Computed values

Calculations on BaSbO3 (Fm-3m) with DFT (r2SCAN) yield a density-of-states mass of the electrons of 0.72 mₑ, an electron mass in the lightest direction of 0.29 mₑ, an electron mass in the heaviest direction of 0.29 mₑ, an electrons' distance to the next band at their edge of 3.24 eV, a density-of-states mass of the holes of 5.31 mₑ and a hole mass in the lightest direction of 0.62 mₑ.
With hybrid DFT (HSE06), we obtain for RbAgSe4 (P212121) a calculated band gap of 1.9 eV. Experiment gives RbAgSe4 (P212121) a band gap of 1.58 eV (optical diffuse reflectance).
Calculations on PtGeO4 (I41md) with DFT (r2SCAN) yield a calculated band gap of 1.4 eV.
With an optimally tuned hybrid (PBE-based), we obtain for orthorhombic silicon monophosphide (Cmc21) a calculated excess of the least direct gap over the band gap, by the optimally tuned hybrid of 0.12 eV, a tuned share of exact exchange at short range of 21.8 % and a spread of the Wannier function that it's tuned on of 3.02 Å².